[PET-MAD-S 1.6 (machine-learned potential)] NaBrF2 [R-3m] (remark: without LO-TO splitting): highest zone-center phonon frequency = 497 cm-1
[DFT-PBE] FeCoPdB [No. 82]: largest spin moment on one atom = 2.650 μB
[AM05] Mg₂ZrGeO₆ [No. 146] (remark: doubtful): hole mass (harmonic mean over directions) = 4.367 m_e
[DFT-PBE] Li₂S [No. 225], at 4 GPa: volume = 14.3 Å³/atom; vs observed: Li2S (Fm-3m) at ambient pressure: volume 15.62 Å³/atom (diffraction)
[PBEsol+D3(BJ)] Al4Se3S [P3m1]: theoretical smallest direct gap = 2.266 eV
[SCAN] B2 MnPd [Pm-3m], +0.5% biaxial strain in the (001) plane (remark: doubtful: the cells may differ in a second way, such as a distortion that only some of them made, so their differences needn't come from the stated change): largest spin moment on one atom = 4.103 μB; vs observed: unstrained MnPd (P4/mmm): ordered moment 4.4 μB (for Mn, neutron diffraction)
[HSEsol] BaCaTi2O6 [Cmcm]: theoretical band gap = 3.27 eV
[DFT-PBEsol] GeSiN2O [Cc], -2% uniaxial strain along [010]: lowest optical phonon at the zone centre (negative if imaginary) = 166.0 cm⁻¹, mean electronic relative permittivity = 3.734, long-wavelength refractive index (mean over directions) = 1.932